r²SCAN+rVV10 gives Sn₄SeS₅ (Pm) a volume per atom of 24 Å³/atom. r2SCAN gives Zn₅Cu₃ (P4/mmm) a volume per atom of 13 Å³/atom. EAM (force field) gives Mo3Ag (Pm-3n) a volume per atom of 17 Å³/atom. r2SCAN predicts that BaSn3O4 (P-62c) has a volume per atom of 20 Å³/atom. PET-OMAD-S (machine-learned potential) predicts that zircon-type TiSiO₄ has a volume per atom of 10 Å³/atom. r2SCAN gives CaB₂ZrS₃O₃ (P1) a volume per atom of 15 Å³/atom. SevenNet-l3i5 (machine-learned potential) gives Heusler MnRu₂Sb a volume per atom of 15 Å³/atom. HISS gives NiGe (P4/nmm) (-4.5% biaxial strain in the (110) plane) a volume per atom of 12 Å³/atom. In the lab, unstrained NiGe (Pnma) shows a volume of 13.40 Å³/atom (diffraction). PET-MAD-S 1.6 (machine-learned potential) predicts that LuScIn₄S₈ (C2/m) has a volume per atom of 24 Å³/atom. r²SCAN+D3(BJ) gives BaPdO₃ (P6₃22) a volume per atom of 17 Å³/atom. LDA gives K₂S (P4₂/mnm) a volume per atom of 37 Å³/atom. Measurements on K2S (Fm-3m) find a volume of 33.65 Å³/atom (diffraction). SevenNet-0 (machine-learned potential) gives K3SbS3 (R3m) a volume per atom of 32 Å³/atom. HSE06 predicts that Ba₂Zn (I4/mcm) has a volume per atom of 45 Å³/atom. LDA predicts that pyrite-type PbO2 (Pa-3) has a volume per atom of 12 Å³/atom. When PbO2 (P42/mnm) is measured, the volume is 13.87 Å³/atom (diffraction). HSEsol gives InGa₃P₂Sb₂ (Pm) (-4.5% strain applied along the [100] axis) a volume per atom of 24 Å³/atom. HSE06 predicts that K₂RuZnC₆N₆ (Fm3̄m) has a volume per atom of 19 Å³/atom. r2SCAN predicts that La₅YSc₂O₁₂ (P1) has a volume per atom of 16 Å³/atom. LDA gives SrCuGa (P63/mmc) a volume per atom of 22 Å³/atom. SCAN+rVV10 gives TlAuI₂ (C2/m) (-0.5% strain applied along the [001] axis) a volume per atom of 40 Å³/atom. HSE06 gives CuAgCdGeS₃Se (P1) a volume per atom of 22 Å³/atom. HSE06+D3(BJ) predicts that SiS (Cmc2₁) has a volume per atom of 21 Å³/atom. SevenNet-l3i5+D3(BJ) (machine-learned potential) predicts that In₂Ga₂S₃Se (R3m) has a volume per atom of 25 Å³/atom. HSE12s gives YAuCuIn (Imm2) a volume per atom of 20 Å³/atom. LDA gives A15 V₃Ga (ε_biax = +3% in the (001) plane) a volume per atom of 13 Å³/atom.